DFT results

Calculations on Ru (at 5 GPa) with GFN1-xTB (tight binding) yield a volume per atom of 13.8 Å³ per atom. Experiment gives Ru (P63/mmc) at ambient pressure a volume of 13.55 Å³/atom (diffraction). Calculations on In₂PAs in R3m with GGA-PBEsol yield a volume per atom of 26.6 Å³ per atom. Calculations on Ti3MoCN in Imm2 (+3% uniaxial strain along [010]) with GGA-PBEsol yield a volume per atom of 12.8 Å³ per atom. Calculations on β-BaCu₂S₂ (-2% uniaxial strain along [100]) with RPBE yield a volume per atom of 20.1 Å³ per atom. In the lab, unstrained BaCu2S2 (Pnma) shows a volume of 19.51 Å³/atom (diffraction). Calculations on La₃Rh₂ in R-3 with PET-OMat-S (machine-learned potential) yield a volume per atom of 26.8 Å³ per atom. Calculations on wurtzite CdTe with Stillinger-Weber (force field) yield a volume per atom of 34.0 Å³ per atom. Experiment gives CdTe (F-43m) a volume of 34.01 Å³/atom (diffraction). Calculations on BaScCo₂O₅ in P4/nmm with PBE+U yield a volume per atom of 12.2 Å³ per atom. Calculations on Mn₂SeTe in Cm with PET-OMat-S (machine-learned potential) (remark: doubtful) yield a volume per atom of 28.9 Å³ per atom. With r²SCAN, we obtain for AgVS3 in R3c a volume per atom of 18.9 Å³ per atom. With GGA-PBEsol, we obtain for CrTiNbN3 in P3m1 a volume per atom of 9.4 Å³ per atom. With PET-OMAD-S (machine-learned potential), we obtain for WMo in R-3m (at 12 GPa) a volume per atom of 15.3 Å³ per atom. Calculations on TaNb₂CN₂ in Imm2 (-2% biaxial strain in the (010) plane) with PET-OMat-S (machine-learned potential) yield a volume per atom of 10.9 Å³ per atom. With Stillinger-Weber (force field), we obtain for CdHgSe₂ in P3m1 a volume per atom of 27.9 Å³ per atom. Calculations on Ge₃Sn in P-4m2 (-1.2% uniaxial strain along [110]) with GGA-PBE yield a volume per atom of 26.8 Å³ per atom. With rigid-ion Morse (force field), we obtain for MgZn₂O₃ in R3 (+2.4% biaxial strain in the (0001) plane) a volume per atom of 11.8 Å³ per atom. With PET-OMAD-S (machine-learned potential), we obtain for LiMgCl₂ in P4/mmm (at 10 GPa) a volume per atom of 17.3 Å³ per atom.